{"formula": "ordered Ba0.5Ca0.5TiO3", "sg": "Fm-3m, #225", "case": "on the lattice of BaSrTi2O6", "xc": "HSE03", "theoretical smallest valence-to-conduction band gap at the same k-point [eV]": 2.944}
{"formula": "LuSi2TaO8", "sg": "I-4, #82", "xc": "DFT (PBE)", "cell volume per atom [A^3/atom]": 10}
{"formula": "In2Al4PAs5", "sg": "P3m1, #156", "xc": "DFT (PBEsol)", "lattice parameter a [Å]": 3.777, "cell parameter along the c axis [Å]": 18.74, "mass density [g/cm³]": 5.332, "mean distance to the closest neighbouring atom [Å]": 2.657, "shortest Al–neighbor distance in the first coordination shell [Å]": 2.580, "largest Al–ligand distance in the first coordination shell [Å]": 3.242}
{"formula": "TiCrCN", "sg": "P4/mmm", "xc": "DFT (PBEsol)", "remark": "not the ground state", "cell volume per atom [A^3/atom]": 9}
{"formula": "ordered Sb2Se0.5Te2.5", "sg": "Cm, #8", "xc": "r2SCAN+rVV10", "remark": "doubtful: it includes the strain energy of another functional's geometry", "E_f [eV/atom]": -0.1}
{"formula": "ordered Cd0.5Hg0.5BeS2", "sg": "P3m1, #156", "xc": "DFT (PBEsol)", "E_f [eV/atom]": -0.6}
{"formula": "Ti2SiGe", "sg": "Pmmm", "xc": "DFT (PBEsol)", "lattice parameter a [Å]": 3.627, "lattice constant b [Å]": 3.767, "cell parameter along the c axis [Å]": 4.348, "mass density [g/cm³]": 5.491, "mean distance to the closest neighbouring atom [Å]": 2.615, "shortest Ti–neighbor distance in the first coordination shell [Å]": 2.615}
{"formula": "FeNiO2", "sg": "C2/m, #12", "case": "-1% uniaxial strain along [010]", "xc": "DFT-LDA", "net spin moment [μ_B/atom]": 0.0}
{"formula": "Hf2Zr3TiN6", "sg": "Cm, #8", "case": "+1.5% biaxial strain in the (001) plane", "xc": "PET-MAD-S 1.6 (machine-learned potential)", "strain-induced change in total energy [meV per atom]": 6.990, "average in-plane stress (tensile positive) [GPa]": 6.327}
{"formula": "RbNb2O5", "sg": "Cmmm", "case": "-1.5% biaxial strain in the (001) plane", "xc": "DFT (PBEsol)", "DOS within ~0.2 eV of E_F [states/eV per atom]": 0.191, "strain-induced change in total energy [meV per atom]": 8.795, "average in-plane stress (tensile positive) [GPa]": -7.386}
{"formula": "Cs2Ge2Cl3Br3", "sg": "Cm", "xc": "SevenNet-0 (machine-learned potential)", "remark": "without LO-TO splitting", "highest optical phonon frequency at Γ [cm⁻¹]": 261}
{"formula": "NiPd", "sg": "P4/mmm, #123", "case": "P4/mmm order with 22% unlike pairs", "xc": "DFT (PBEsol)", "DOS within ~0.4 eV of E_F [states/eV per atom]": 1.497, "spin polarisation of the electronic states near the Fermi level [%]": -46.77, "largest atomic spin magnetic moment [μ_B]": 0.713}
{"formula": "Sc2CuS3Se", "sg": "P-6m2, #187", "xc": "DFT-LDA", "E_f [eV/atom]": -1.4}
{"formula": "MoAg", "sg": "Cmmm, #65", "case": "-1.2% biaxial strain in the (010) plane", "xc": "DFT (PBE)", "DOS within ~0.2 eV of E_F [states/eV per atom]": 0.706, "⟨v_F⟩ [10⁵ m/s]": 5.657}
{"formula": "PbHgS2", "sg": "P3m1, #156", "xc": "rSCAN", "theoretical smallest valence-to-conduction band gap at the same k-point [eV]": 1.177}
{"formula": "Ge2Si", "sg": "P3m1, #156", "xc": "GFN1-xTB (tight binding)", "single-crystal elastic constant C44 [GPa]": 34.25, "Poisson's ratio (Voigt–Reuss–Hill average)": 0.281, "hardness (Vickers, empirical estimate) [GPa]": 5.725, "aggregate compressional wave velocity V_P [km/s]": 5.522, "v_t (polycrystal) [km/s]": 3.050, "Debye temperature Θ_D from the average sound velocity [K]": 353.0}
{"formula": "Hg3In2S6", "sg": "P3m1", "case": "+2% uniaxial strain along [11-20]", "xc": "rev-vdW-DF2", "strain-induced change in total energy [meV per atom]": 0.818, "uniaxial tensile stress (negative in compression) [GPa]": 0.529}
{"formula": "AuBr", "sg": "P63mc, #186", "xc": "optB88-vdW", "remark": "doubtful: it includes the strain energy of another functional's geometry", "total energy with respect to the I41/amd structure [meV per atom]": 241.4}
{"formula": "ordered Hf0.6Zr0.4N", "sg": "Immm, #71", "xc": "DFT (PBEsol)", "E_f [eV/atom]": -2.0}
{"formula": "BaHg", "sg": "Pm-3m", "xc": "PBE+D3", "single-crystal elastic constant C44 [GPa]": 17.90, "Poisson's ratio (Voigt–Reuss–Hill average)": 0.257, "aggregate compressional wave velocity V_P [km/s]": 2.406, "v_t (polycrystal) [km/s]": 1.377, "Debye temperature Θ_D from the average sound velocity [K]": 138.1}
{"formula": "ordered W0.25Mo0.75Se2", "sg": "Pmm2, #25", "case": "on the lattice of WMo3S8", "xc": "HSE06@PBE", "theoretical band gap [eV]": 1.0}
{"formula": "Ag3In", "sg": "I4/mmm", "case": "at 6 GPa", "experiment": "Ag3In (Pm-3m) at ambient pressure: volume = 17.79 Å³/atom (diffraction)", "xc": "DFT (PBEsol)", "cell volume per atom [A^3/atom]": 17}
{"formula": "Zr2TaNb2N5", "sg": "Imm2", "case": "+3% uniaxial strain along [100]", "xc": "r2SCAN meta-GGA", "cell volume per atom [A^3/atom]": 11}
{"formula": "ordered In0.5Al0.5Sb", "sg": "P3m1, #156", "case": "on the lattice of GaAlSb2", "xc": "DFT (PBEsol)", "remark": "without LO-TO splitting", "highest optical phonon frequency at Γ [cm⁻¹]": 338}
{"formula": "Zr2Pt3S2Se8", "sg": "P-3m1, #164", "xc": "PBE+D3(BJ)", "cell volume per atom [A^3/atom]": 21}
{"formula": "BaLaSi4", "sg": "P2/m", "xc": "WC", "theoretical band gap [eV]": 0.0}
{"formula": "Zn2SnGeO6", "sg": "R3", "case": "+3% uniaxial strain along [0001]", "xc": "DFT-LDA", "theoretical band gap [eV]": 1.2}
{"formula": "NaMnAs", "sg": "P4/nmm, #129", "case": "-1.2% biaxial strain in the (110) plane", "experiment": "unstrained NaMnAs (P4/nmm): volume = 20.87 Å³/atom (diffraction)", "xc": "DFT (PBEsol)", "cell volume per atom [A^3/atom]": 19}
{"formula": "Cs2CoSe2", "sg": "Ibam, #72", "case": "+0.8% biaxial strain in the (100) plane", "xc": "PET-OMat-S (machine-learned potential)", "remark": "not the ground state", "strain-induced change in total energy [meV per atom]": 0.517, "average in-plane stress (tensile positive) [GPa]": 0.277}
{"formula": "Zr3NbN4", "sg": "P-6m2, #187", "xc": "r2SCAN meta-GGA", "E_f [eV/atom]": -1.8}
{"formula": "InGaAlSb3", "sg": "Imm2, #44", "case": "-1% uniaxial strain along [001]", "xc": "DFT (PBEsol)", "theoretical smallest valence-to-conduction band gap at the same k-point [eV]": 0.226}
{"formula": "GaBPSb", "sg": "P3m1, #156", "xc": "PBEsol+D3(BJ)", "hole effective mass (harmonic mean over directions) [m_0]": 0.242}